Calculated properties

We ran LDA on rutile iridium dioxide and found that its formation energy from the elements is -1.27 eV atom⁻¹. In the lab, it shows a formation enthalpy of -241.5 kJ/mol, or -0.8343 eV/atom (298 K). When hcp La (P63/mmc) is calculated with r2SCAN+D3(BJ), the mean density of states in a window of roughly ±0.2 eV centred on EF is 1.865 states/eV per atom and the average electron speed at the Fermi level is 3.610 10⁵ m/s. We ran r2SCAN on neutral V_Zn (site 2 of 4) in Zn4CdS4Se (Imm2, No. 44) (calculated in a cell of 30 atoms) (remark: doubtful: the moment doesn't fit the electron count, so bands are partly filled on this k-mesh) and found that its calculated width of the largest electronic gap close to EF is 1.887 eV and its calculated occupied-unoccupied gap is 0.000 eV. We ran rSCAN on the (110) surface of rock-salt PbSe (Fm-3m) (17.6 Å film) and found that its EA is 3.84 eV. In experiments on PbSe (Fm-3m), the electron affinity is 4.2 eV. When the (11-20) surface of LiNiO6I (P312) (5.0 Å film) is calculated with PBE, the surface energy per unit area is 1.19 J/m2. We ran r2SCAN+rVV10 on neutral V_N (site 8 of 8) in ZrGe2Si3N8 (Pm, No. 6) (calculated in a cell of 42 atoms) and found that its max. atomic spin moment ms is 0.211 μB. We ran PBE+D3 on a sheet of Sb2Se3 (Pnma) (3 layers) and found that its ionization potential is 5.16 eV. In the lab, Sb2Se3 (orthorhombic, Pbnm setting, Pnma) shows an ionisation energy of 5.13 eV ((100) face, XPS valence band edge and secondary electron cut-off). We ran PBE on a (11-20)-oriented surface of tantalum lead selenide (TaPbSe2) (P-6m2, No. 187) (thickness t = 3.5 Å) and found that its surface energy per unit area is 0.72 J/m2. We ran revPBE on a film, in (0001) orientation, of cobalt (thickness ≈ 14 Å, Pd substituted for the outermost Co) and found that its mean density of states in a window of roughly ±0.2 eV centred on EF is 1.023 states/eV per atom, its spin polarization P close to the Fermi level is -65.24 % and its max. atomic spin moment ms is 1.849 μB. When zirconium titanium silicide (ZrTiSi2) (Pmn2_1, No. 31) is calculated with r2SCAN, the a-axis lattice constant is 3.715 Å, the b-axis length is 6.754 Å and the unit-cell edge length c is 5.173 Å. We ran r2SCAN on neutral O_i in magnesium zirconium oxide (Mg2Zr3O8) (P6_3mc, No. 186) (calculated in a cell of 26 atoms) and found that its calculated width of the largest electronic gap close to EF is 4.083 eV and its calculated occupied-unoccupied gap is 4.083 eV. We ran optB88-vdW on NiSi2 (Fm-3m) (remark: doubtful) and found that its mean density of states in a window of roughly ±0.4 eV centred on EF is 0.346 states/eV per atom. When Ta_Te in WTeO6 (R-3, No. 148) (biaxially strained by +1% in the ordered crystal's own (0001) plane, 1 out of 4) is calculated with PBEsol (remark: doubtful: the moment doesn't fit the electron count, so bands are partly filled on this k-mesh), the net spin magnetic moment per cell is 0.842 μB and the max. atomic spin moment ms is 0.032 μB. We ran B3LYP on calcium titanium manganese oxide (Ca2Ti2MnO8) (C2/m, No. 12) and found that its magnetization M is 0.23 μ_B/atom. When a (010)-oriented surface of barium cobalt manganese germanide (BaCoMnGe2) (Fdd2, No. 43) (thickness t = 8.0 Å) is calculated with PBE (remark: doubtful), the mean density of states in a window of roughly ±0.2 eV centred on EF is 0.716 states/eV per atom, the spin polarization P close to the Fermi level is -15.27 % and the max. atomic spin moment ms is 3.481 μB. When neutral V_Hf in hafnium titanium telluride (HfTiTe4) (P-3m1, No. 164) (24-atom cell, μi = μi(pure element)) is calculated with PBEsol (remark: doubtful: it includes the strain energy of another functional's geometry), the formation energy is 4.40 eV.